Calculated properties

a calculation of effective masses (r²SCAN on HSE06's structure, without spin-orbit coupling) predicts that Sr7Sn23Sb2O32 in P1 has an average hole effective mass of 6.54 m₀, an effective hole mass m_h* along the direction of smallest mass of 2.46 m₀, a m*_DOS,h of 5.81 m₀, a vertical energy spacing from the valence band edge to the next band below of 1.40 eV, a smallest separation ΔE_min to the next band for near-edge hole states of 1.11 eV and a depth of the highest opposite-spin valence state below the valence band maximum of 0.00 eV. r²SCAN+rVV10 predicts that BeMgSi2N4 in Pc has a calculated minimum vertical gap between the valence and conduction bands of 5.77 eV. r²SCAN+rVV10 predicts that Ga4Zn3CdSb4Te4 in Cm has a ρ_calc of 5.66 g/cm^3, an energy relative to competing phases of 29 meV atom⁻¹ and a cohesive energy of 2.82 eV/atom. r²SCAN+U gives V3MnO7 in Pnma a B_0 of 81 GPa. r2SCAN predicts that V16Cr4AsTe15 in Pm has a total magnetic moment per atom of 0.02 Bohr magnetons per atom. the study of doping limits (r²SCAN+rVV10, against HSE06's band edges) gives Ca3TeSe2 in Pmmn a Fermi-level limit for hole doping, measured upward from the top of the valence band of -0.66 eV, an n-type doping limit (E_CBM − E_F) of -1.18 eV and a higher of the two doping limits, each measured into the gap from its band edge of -0.66 eV. When MoO3 (Pnma) is measured, the volume is 12.69 Å³/atom (diffraction). r²SCAN+U predicts that MoO3 in P213 has a volume of 12.8 Å3/atom. r2SCAN gives SrLa12Sn2TcO24 in P1 a shear modulus of 36 GPa and a modulus of elasticity of 98 GPa. r2SCAN predicts that Rh3Pt4As10P4 in P21/c has a ρ_calc of 9.07 g/cm^3, an energy relative to competing phases of 42 meV atom⁻¹, a cohesive energy of 4.46 eV/atom and a total DOS at the Fermi energy of 0.20 per eV per atom. r2SCAN gives Al17Lu4Gd8Si3O45N3 in P1 a ρ_calc of 6.24 g/cm^3, an energy relative to competing phases of 27 meV atom⁻¹ and a cohesive energy of 6.70 eV/atom. r2SCAN predicts that the CaB3N(201) surface in P4/mbm has an E_vac − E_F of 3.58 eV. HSE06 predicts that Mg2Cu8GdLiSi4Te4Se12 in Pm has a calculated band-gap energy of 1.65 eV.